{"formula": "β-trisilicon tetranitride", "sg": "P6₃/m, hexagonal", "case": "biaxially strained by +2% in the (0001) plane, cell otherwise fixed", "xc": "GFN1-xTB (tight binding)", "theoretical direct band gap [eV]": 4.776, "experimental value": "unstrained Si3N4 (cubic spinel, Fd-3m): band gap = 4.8 eV (powder, soft X-ray absorption and emission spectroscopy)"}
{"formula": "HfPtS4", "sg": "P2/m", "case": "+1.6% biaxial strain in the (100) plane", "xc": "GW (G0W0@LDA)", "remark": "doubtful: the step to a band edge, which was taken from another method's bands, may not hold here", "theoretical direct band gap [eV]": 1.466}